DFT results

orthorhombic Ba4Au3Sn in Pmm2, tin-119 Mössbauer spectra by r²SCAN -> isomer shift against CaSnO3 or SnO2 (Sn) 2.06 mm/s, quadrupole splitting (Sn) 1.19 mm/s, field gradient Vzz (Sn) -14.4 ×10²¹ V/m², field gradient's asymmetry (Sn) 0.07
orthorhombic K3LaO3 in Imma by r²SCAN -> electron density of states mass 0.61 m_e, effective density of conduction states at 300 K 1.2e+19 per cm³, distance to the next conduction band 1.53 eV, hole mass 4.5 m_e, hole density of states mass 10 m_e, effective density of valence states at 300 K 8e+20 per cm³
tetragonal Ni2PtAl in P4/mmm by r²SCAN -> interband ε2 (3 eV) 12, interband ε2 (5 eV) 6.1
tetragonal Sc5IrPt4 in P4/mmm by r²SCAN -> unscreened plasma energy of free electrons 6.29 eV, least unscreened plasma energy over polarisations 5.60 eV, lowest plasmon 12.18 eV, plasmonic quality −ε1/ε2 at 633 nm 0.98, sunlight absorbed by an opaque piece 35 %, daylight through a 10 nm film 54 %
rhombohedral NiMnF6 in R-3 by r2SCAN+U -> hole mass (in the ab plane) 12 m_e, hole mass (along c) 8.6 m_e
orthorhombic ZrSnS3 in Pnma by GW (G₀W₀@r2SCAN) -> calculated least direct gap 1.80 eV, quasiparticle weight at valence top 0.76, quasiparticle weight at conduction bottom 0.76, calculated band gap with spin-orbit coupling 1.80 eV, calculated least direct gap with spin-orbit coupling 1.80 eV; vs lab value: band gap 1.21 eV (powder, optical measurement)
triclinic SiOCl2 in P-1 by r2SCAN+rVV10 -> electron density of states mass 0.54 m_e, effective density of conduction states at 300 K 1e+19 per cm³, distance to the next conduction band 1.07 eV, hole mass 4.1 m_e, hole density of states mass 6.0 m_e, effective density of valence states at 300 K 3.7e+20 per cm³
hexagonal ZnMoN2 in P6_3/mmc by r²SCAN -> electron density of states mass 1.8 m_e, effective density of conduction states at 300 K 6.1e+19 per cm³, distance to the next conduction band 0.94 eV, hole mass 0.80 m_e, hole density of states mass 0.80 m_e, effective density of valence states at 300 K 1.8e+19 per cm³
trigonal CsHgTaCl6 in P312 by r2SCAN+rVV10 -> volume 36.1 Å³ per atom
orthorhombic Y3ScAu2 in Pmc2_1 by r²SCAN -> calculated band gap with spin-orbit coupling 0.00 eV
trigonal Cs3K(SeO3)2 in P-3m1 by r²SCAN -> hole mass (in the ab plane) 19 m_e, hole mass (along c) 3.5 m_e
Cr2Pd8As in Immm by r²SCAN -> electrons per atom (filled shells, As 4p) 3.3, band centre from the Fermi level (filled shells, As 4p) -5.14 eV
monoclinic Na2CuPt2O6 in C2/m by r²SCAN -> nearest neighbours (Cu–O) 1.95 Å, nearest neighbours (Pt–O) 2.01 Å, nearest neighbours (Na–O) 2.36 Å
triclinic Cr5(PO4)4 in P-1 by r2SCAN+U -> electrons per atom (filled shells, Cr 3d) 4.2, band centre from the valence band top (filled shells, Cr 3d) -2.75 eV, electrons per atom (filled shells, P 3p) 1.0, band centre from the valence band top (filled shells, P 3p) -7.87 eV, electrons per atom (filled shells, O 2p) 5.0, band centre from the valence band top (filled shells, O 2p) -5.71 eV
tetragonal LaAu4Ga4 in P4_2/nmc by r²SCAN -> states at Fermi level with spin-orbit coupling 0.40 per eV per atom
Ca2Ir4Ga3Al in P-4m2 by r²SCAN -> plasma frequency 3.87 eV, rms Fermi velocity 5.82 ×10⁵ m/s, resistivity times mean free path 19.8 ×10⁻¹⁶ Ω m², lowest plasma frequency 2.60 eV, highest plasma frequency 4.37 eV, resistivity times mean free path along best axis 15.7 ×10⁻¹⁶ Ω m²